Compound & Space group & Case & Theory & Remark & Highest phonon wavenumber at q = 0 (without LO–TO splitting) [cm-1] & experimental value \\
\hline
ScSi2NbO8 & No. 119 & with the lattice vectors of LuSi2NbO8 & DFT-PBE & without LO-TO splitting & 961 & - \\
KHV2O6 & No. 146 & - & DFT-PBEsol & without LO-TO splitting & 1219 & - \\
TaNbAs2 & No. 44 & - & DFT (LDA) & without LO-TO splitting & 279 & - \\
zinc-blende GaSb & No. 216 & - & PBE+SOC & without LO-TO splitting & 209 & highest zone-centre phonon 226 cm⁻¹ (by Raman scattering, on a bulk sample) \\
AgO & No. 131 & - & PET-OMAD-S (machine-learned potential) & without LO-TO splitting & 483 & - \\
Sc5Al3N8 & No. 166 & - & SevenNet-l3i5+D3(BJ) (machine-learned potential) & without LO-TO splitting & 809 & - \\
BaAlSi & No. 187 & -0.5% biaxial strain parallel to (0001) & DFT-PBEsol & without LO-TO splitting & 426 & - \\
hexagonal close-packed Rh & - & - & GFN1-xTB (tight binding) & without LO-TO splitting & 177 & - \\
Sb2STe2 & - & sheet, +1.5% biaxial strain in its plane & DFT-PBEsol & without LO-TO splitting & 219 & - \\
Ba3NSb & No. 221 & with the lattice vectors of Sr3NSb & MACE-MPA-0 (machine-learned potential) & without LO-TO splitting & 163 & - \\
Fe3Ag & Pm-3m & - & DFT-PBEsol & without LO-TO splitting & 280 & - \\
Hg2SSe & P3m1 & -1% uniaxial strain along [0001] & Stillinger-Weber (force field) & without LO-TO splitting & 340 & - \\
SiGe & No. 11 & +1% biaxial strain parallel to (001) & MACE-MPA-0 (machine-learned potential) & without LO-TO splitting & 404 & Si0.5Ge0.5 (diamond-type random alloy, Fd-3m): highest zone-centre phonon 490 cm⁻¹ (film, 300 K, Raman scattering) \\
L12 PtNi3 & No. 221 & - & CHGNet 0.3.0 (machine-learned potential) & without LO-TO splitting & 202 & - \\
SnSi5 & No. 156 & +2.4% (0001) biaxial strain, out-of-plane dimension fixed & DFT (LDA) & without LO-TO splitting & 482 & - \\
TiTa2Al9 & No. 69 & +0.5% biaxial strain parallel to (001) & PET-OMat-S (machine-learned potential) & without LO-TO splitting & 366 & - \\